Simulation summary

[DFT-r2SCAN] ferroelectric LiTaO3 in R3c: mean atomic volume = 10.5 Å^3/atom; vs measured: volume 10.57 Å³/atom (293 K, diffraction)